Crystal & Space group & System & Method & Remark & Result & experimental value \\
\hline
WCl$_{4}$ & #12 & neutral missing tungsten atom (v$_{\mathrm{W}}$), 40-atom cell & B3LYP & - & net spin magnetic moment per cell 0.000 μ_B; highest spin moment of any atom 0.466 μ_B & - \\
ordered Ba$_{0.5}$Ca$_{0.5}$As(11-20) & #187 & 9.4 Å film & HISS+SOC & - & CBM depth below vacuum 2.44 eV & - \\
Ti2Al & P-62m & neutral Ti vacancy (next to 6 Al and 6 Ti), 36-atom cell & r²SCAN & - & mean density of states in a window of roughly ±0.4 eV centred on E$_{F}$ 0.847 states/eV per atom & - \\
SnS & P4/nmm & (100) surface, 10.4 Å film & DFT-LDA & - & CBM depth below vacuum 4.10 eV & SnS (orthorhombic (GeS-type, Pnma)): electron affinity = 3.78 eV ((100) face, photoemission plus optical absorption) \\
In$_{4}$Au$_{8}$Bi$_{3}$Sb & #42 & - & r²SCAN & - & ΔH$_{f}$ -0.14 eV per atom & - \\
CuPtF6 & P-31c & neutral Cu vacancy, 48-atom cell & GGA-PBEsol & - & mean density of states in a window of roughly ±0.4 eV centred on E$_{F}$ 0.532 states/eV per atom; spin polarization near the Fermi level -50.49 %; net spin magnetic moment per cell 7 μ_B; highest spin moment of any atom 0.727 μ_B & - \\
La$_{6}$SnO$_{12}$ & #148 & neutral lanthanum self-interstitial (La$_{\mathrm{i}}$), 38-atom cell, from the pure elements & r²SCAN & - & energy of formation -8.43 eV & - \\
CaPdAgSi$_{2}$(100) & #119 & 8.4 Å film & r2SCAN+D3(BJ) & - & calculated band gap E$_{g}$ 0.00 eV & - \\
RaCa$_{2}$As$_{2}$(11-20) & #164 & 4.9 Å film & MS0 & - & E$_{vac}$ − E$_{VBM}$ 3.45 eV & - \\
PbGeTeO$_{6}$(11-20) & #149 & 10.2 Å film & r2SCAN+rVV10 & - & CBM depth below vacuum 4.58 eV & - \\
CaSnO$_{3}$(110) & #63 & 6.0 Å film & r2SCAN+D3(BJ)-ATM & - & calculated band gap E$_{g}$ 2.22 eV & bulk CaSnO3 (orthorhombic perovskite, Pnma): band gap = 4.4 eV \\
Y3FeAl3Sn2 & P-62m & (10-10) surface, 6.2 Å film & HSEsol & - & workfunction 3.80 eV & - \\
AgCd$_{2}$GaS$_{2}$Se$_{2}$ & #8 & bismuth atom occupying a selenium lattice site (Bi$_{\mathrm{Se}}$) (next to 3 Cd and 1 Ga), 1 in 8 & r2SCAN+D3(BJ)-ATM & doubtful: it includes the strain energy of another functional's geometry & energy of substitution 2.49 eV & - \\
Mg$_{2}$CuGa$_{8}$ & #65 & tin atom occupying a gallium lattice site (Sn$_{\mathrm{Ga}}$) (site 2 of 3), 1 in 24 & GGA-PBEsol & - & mean density of states in a window of roughly ±0.4 eV centred on E$_{F}$ 0.361 states/eV per atom & - \\
Pb2Sn2SSe3 & P4mm & (110) surface, 9.0 Å film & PET-OMat-S (machine-learned potential) & - & E$_{surf}$ 0.18 J m-2 & - \\
Ni$_{5}$Al & #65 & tin atom occupying an aluminum lattice site (Sn$_{\mathrm{Al}}$), 1 in 6 & HSE & doubtful: it includes the strain energy of another functional's geometry & energy of substitution 1.22 eV & - \\
fergusonite LuNbO$_{4}$ & #15 & manganese atom occupying a niobium lattice site (Mn$_{\mathrm{Nb}}$), 12.5% Mn & HSE & - & a 7.021 angstrom; lattice constant b 10.89 angstrom; c-axis lattice parameter 5.035 angstrom; average bond length at the dopant site (4 nearest neighbors) 1.701 angstrom; change in cell volume per atom -0.268 % & - \\
RuCoNi$_{2}$(11-20) & #166 & 7.6 Å film & r²SCAN & doubtful: it includes the strain energy of another functional's geometry & E$_{surf}$ 2.41 J m-2 & - \\
TiMo$_{4}$ & #166 & - & HSE & - & mean density of states in a window of roughly ±0.2 eV centred on E$_{F}$ 0.392 states/eV per atom & - \\
Ta3Mo & P4/nmm & - & GGA-PBEsol & - & mean density of states in a window of roughly ±0.2 eV centred on E$_{F}$ 1.054 states/eV per atom & - \\
La3SnO3 & C2/m & Bi substituting for Sn, 1 in 4 & GAM & doubtful: it includes the strain energy of another functional's geometry & energy of substitution -0.55 eV & - \\
Sc3HfPt12 & P4/mmm & - & GGA-PBEsol & - & mean density of states in a window of roughly ±0.4 eV centred on E$_{F}$ 0.519 states/eV per atom & - \\
ZrCu$_{2}$Sn(10-10) & #194 & 7.4 Å film & HSE12s & - & calculated band gap E$_{g}$ 0.00 eV & - \\
CuCo$_{2}$Ge$_{2}$ & #13 & nickel atom occupying a cobalt lattice site (Ni$_{\mathrm{Co}}$) (11-fold site), 1 in 12 & r2SCAN+rVV10 & doubtful: it includes the strain energy of another functional's geometry & energy of substitution -0.26 eV & - \\